Computed values

Task: estimate the LDA result for Mg2Cd3SeS4 (Cm).
Answer: mean atomic volume 23.8 Å3/atom

Task: estimate the SOGGA result for Au4SnIn (Cmmm).
Answer: mean atomic volume 18.7 Å3/atom

Q: What does MACE-MPA-0 (machine-learned potential) give for MnFe (Cmmm)?
A: The mean atomic volume is 10.7 Å3/atom.

Task: estimate the HSE12 result for TiNbZn2 (P4/mmm) (+1% uniaxial strain along [100]).
Answer: mean atomic volume 15.6 Å3/atom

Task: estimate the r²SCAN result for AlSbF6 (C2/m).
Answer: mean atomic volume 14.6 Å3/atom

Q: What does GGA-PBEsol give for Mg2CdTi3Ru3Ir3 (Imm2)?
A: The mean atomic volume is 14.6 Å3/atom.

Experiment gives unstrained MnB2 (P6/mmm) a volume of 7.93 Å³/atom (diffraction).
Task: estimate the HSE result for AlB2-type MnB2 (P6/mmm) (+1.5% uniaxial strain along [1-100]).
Answer: mean atomic volume 8.4 Å3/atom

Q: What does r²SCAN give for BaSrCa2P2O (I4mm) (uniaxial strain ε = +1% along [001])?
A: The mean atomic volume is 24.8 Å3/atom.

Experiment gives CdSe (P63mc) at ambient pressure a volume of 28.05 Å³/atom (diffraction).
Task: estimate the vdW-DF3-opt1 result for B1 CdSe (pressurized to 0.5 GPa).
Answer: mean atomic volume 22.6 Å3/atom

Q: What does AM05 give for MoGe (Cmcm)?
A: The mean atomic volume is 15.1 Å3/atom.

Q: What does WC give for NaCa2BiO (P4/mmm)?
A: The mean atomic volume is 21.6 Å3/atom.

When unstrained Ni3Sn (P63/mmc) is measured, the volume is 12.89 Å³/atom (diffraction).
Q: What does r²SCAN give for hexagonal Ni3Sn (biaxially strained by +1.6% in the (0001) plane)?
A: The mean atomic volume is 12.8 Å3/atom.